monoclinic Ga₄Cd [C2/m, #12] by BLYP (remark: doubtful: it relaxed to a cell whose proportions differ from the given one's by over 8%) => computed band gap 0.00 eV
orthorhombic MgCaZn₃O₅ [Imm2, #44] by r2SCAN => computed band gap 1.90 eV
Mg2CaBN3 [P63/mmc], -0.5% biaxial strain in the (0001) plane by PBEsol => computed band gap 0.00 eV
tetragonal YZr₂Rh₃ [P4/mmm, #123] by LDA => computed band gap 0.00 eV
rhombohedral Co₂NiGe₂ [R3m, #160], uniaxial [112̄0] strain of -0.8% by HSE06 => computed band gap 0.00 eV
tetragonal LiBaAlSb₂ [I4̄m2, #119] by HSE06 => computed band gap 0.84 eV
rhombohedral PtAu [R3̄m, #166], with the lattice vectors of PtPd by BEEF-vdW => computed band gap 0.00 eV [experimental value: unstrained Au0.5Pt0.5 (alloy): band gap = 0 eV (metallic, no gap)]
CdVO3 [Cmcm] by r2SCAN+D3(BJ)-ATM => computed band gap 1.10 eV
tetragonal SrNi₂As₂ [I4/mmm, #139], +1.5% equibiaxial strain in (100) by HSE06 => computed band gap 0.00 eV [experimental value: unstrained SrNi2As2 (I4/mmm): band gap = 0 eV (a metal, no gap)]
tetragonal MgScNO [P4/mmm, #123], at 7.5 gigapascals by HSE06 => computed band gap 1.92 eV
orthorhombic AgCuGa₂ [Pmm2, #25] by HSE06 => computed band gap 0.00 eV
tetragonal NbFeNiSi₂ [I4̄m2, #119] by r2SCAN => computed band gap 0.00 eV